First-principles data

Q: What does PBEsol give for ZrO2 (No. 62) (at 3 GPa)?
A: The cell parameter a is 6.452 angstrom, the b-axis lattice constant is 3.985 angstrom, the cell length c is 9.556 angstrom, the calculated density is 3.332 g/cm3, the mean nearest-neighbour distance is 1.977 angstrom and the smallest first-neighbour distance of oxygen is 1.934 angstrom.
Experiment gives ZrO2 (phase not stated) at ambient pressure a density of 6.1 g/cm³ (ceramic, approximate value).

Q: What does CHGNet 0.3.0 (machine-learned potential) give for U4Ir4TlIn (P4/m)?
A: The volume is 21 Å3/atom.

Q: What does PET-OMat-S (machine-learned potential) give for SrLu2HfO6 (No. 148) (-2% biaxial strain in the (0001) plane)?
A: The volume is 15 Å3/atom.

Q: What does r²SCAN give for CuFe2Se4 (No. 12)?
A: The volume is 18 Å3/atom.

Q: What does r²SCAN give for Ag3P11 (No. 8) (-4.5% biaxial strain in the (001) plane)?
A: The volume is 19 Å3/atom.
Measurements on unstrained Ag3P11 (Cm) find a volume of 20.31 Å³/atom (diffraction).

Q: What does MACE-MPA-0 (machine-learned potential) give for TiPt2 (No. 141) (remark: without LO-TO splitting)?
A: The highest-frequency Γ mode without LO–TO splitting is 260 cm⁻¹.

Task: estimate the PET-OMAD-S (machine-learned potential) result for Ca2Ir4ZnSi3 (No. 115).
Answer: ΔHf -0.8 eV atom⁻¹

Q: What does r²SCAN give for Y4Ta2O11 (P-1)?
A: The volume is 13 Å3/atom.

Q: What does M11-L give for Cr4BC (No. 97) (+1.6% biaxial strain in the (001) plane)?
A: The density of states N(E) averaged over approximately EF ± 0.2 eV is 0.754 states/eV per atom.

Task: estimate the TM result for Y2Co5P2 (No. 123) (remark: doubtful: it includes the strain energy of another functional's geometry).
Answer: ΔHf -0.6 eV atom⁻¹

Q: What does MACE-MPA-0 (machine-learned potential) give for Bi2SiN2O2 (P-3m1)?
A: The ΔHf is -0.4 eV atom⁻¹.

Q: What does SCAN give for ZnBeSeTe (No. 156)?
A: The directional harmonic mean hole mass ⟨1/mh*⟩⁻¹ is 0.327 m₀.